Simulation summary

At the optPBE-vdW level, a neutral missing cesium atom (v_Cs) in MgLiCsS₂ [I4̄m2, #119] (25-atom cell) shows a calculated widest gap near the Fermi level of 3.460 eV and a calculated gap between filled and empty levels of 0.000 eV.

In the lab, undoped Mg3V2O8 (Cmce) shows an optical gap of 3.85 eV (fundamental absorption boundary, optical absorption). According to Hartree-Fock, In substituting for Mg (site 2 of 2) in Mg3V2O8 [Cmce] (1 in 6) (remark: doubtful: the cell isn't fully relaxed) has a calculated widest gap near the Fermi level of 5.016 eV and a calculated gap between filled and empty levels of 3.351 eV.

At the HISS level, phosphorus on the sulfur site (P_S) (site 2 of 6) in a sheet of MoW₄S₆Te₄ (1 in 18) shows a calculated widest gap near the Fermi level of 1.240 eV, a calculated gap between filled and empty levels of 0.590 eV, a net spin moment of the cell of 1 μB and a largest spin moment on one atom of 0.180 μB.

At the PET-OMat-S (machine-learned potential) level, mercury on the zinc site (Hg_Zn) (site 4 of 4) in Zn₂MgO₃ [Pm, #6] (1 in 16) shows a substitution energy of 2.81 eV.

At the AM05 level, Al₆Ag₆WMoTi₂ [Fmmm, #69] shows a calculated band gap of 0.00 eV.

At the DFT-r2SCAN level, Nb₇TaAs₃P₅ [C2, #5] shows a lattice constant a of 10.68 Å, a lattice constant b of 11.57 Å and a lattice constant c of 4.785 Å.

At the rVV10 level, W substituting for Mo (site 2 of 2) in VMo2TaS8 [Pmm2] (1 in 4) shows a substitution energy of 0.20 eV.

According to SevenNet-0 (machine-learned potential), a neutral Sc vacancy in InScO3 [R3m] (35-atom cell, from the pure elements) has a defect formation energy of 13.19 eV.

At the HISS level, MgZnS2 [Pnma] shows a calculated smallest direct gap of 4.268 eV.

According to rVV10, a neutral missing hafnium atom (v_Hf) (site 1 of 2) in NbZr₂Hf₂S₁₀ [P3m1, #156] (45-atom cell) (remark: doubtful: the cells may differ in a second way, such as a distortion that only some of them made, so their differences needn't come from the stated change) has a density of states within about 0.4 eV of the Fermi level of 0.190 states/eV per atom.

According to DFT-PBEsol, the (110) surface of Sr2Zn3 [Cmce] (9.9 Å film) has a density of states within about 0.2 eV of the Fermi level of 0.685 states/eV per atom.

According to PET-OMAD-S (machine-learned potential), a neutral magnesium-on-yttrium antisite (Mg_Y) in AlY₂MgN [P4/mmm, #123] (40-atom cell, from the pure elements) has a defect formation energy of 1.49 eV.

According to r2SCAN+SOC, Sn substituting for In in Mg4Pt2InAl [P-6m2] (1 in 4) (remark: doubtful) has a density of states within about 0.4 eV of the Fermi level of 0.252 states/eV per atom.

At the DFT-HSE06 level, niobium on the nickel site (Nb_Ni) in CuAu-type PtNi (1 in 16) (remark: doubtful: the run may have ended in a false, metastable or unconverged electronic or spin state) shows a density of states within about 0.4 eV of the Fermi level of 0.344 states/eV per atom, a spin polarisation near the Fermi level of -34.04 %, a net spin moment of the cell of 21.8 μB and a largest spin moment on one atom of 1.288 μB.

According to DFT-r2SCAN, RhIrV₃ [Cmmm, #65] has a density of 10.94 g/cm³, a mean distance to the nearest neighbour of 2.530 Å, a lattice constant a of 4.158 Å, a lattice constant b of 15.76 Å, a lattice constant c of 4.152 Å and a mean distance from Rh to its 4 nearest neighbours of 2.529 Å.

Experiment gives CaF2 (Fm-3m) a volume of 13.59 Å³/atom (diffraction). According to DFT-HSE06, CaF₂ [Fm3̄m, #225] has a volume of 13.6 Å³ per atom.

At the DFT-r2SCAN level, the (110) surface of TaCo [Cmcm] (4.2 Å film) shows a surface energy of 2.64 J/m².

At the optB88-vdW level, Bi replacing Ir in Nb₃Ir [Pm3̄n] (1/8 substitution) shows a density of states within about 0.4 eV of the Fermi level of 0.835 states/eV per atom.

According to DFT-PBEsol, a film, in (001) orientation, of Pd₂MgAs (about 8 Å thick (on the ordered crystal's own axes), with In for the outermost Mg) has a density of states within about 0.2 eV of the Fermi level of 0.466 states/eV per atom.

According to DFT-r2SCAN, MnGa2S3Te [P1] has a largest spin moment on one atom of 4.361 μB.

At the DFT-PBEsol level, a (101) slab of MnTa₄ [I4/m, #87] (8.6 Å film) shows a density of states within about 0.2 eV of the Fermi level of 0.986 states/eV per atom.

At the r2SCAN+D3(BJ) level, InSbSe [Pm, #6] shows a calculated band gap of 1.07 eV.

According to r2SCAN+rVV10, a (112̄0) slab of Al₆Cu₃Co [P3m1, #156] (8.1 Å film) has a surface energy of 1.65 J/m².

According to DFT-r2SCAN, vanadium on the cobalt site in Heusler GaMnCo₂ [Fm3̄m, #225] (1 in 16) (remark: doubtful) has a lattice constant a of 5.707 Å, a mean distance from the doped site to its 8 nearest neighbours of 2.526 Å and a change in volume per atom of 1.581 %.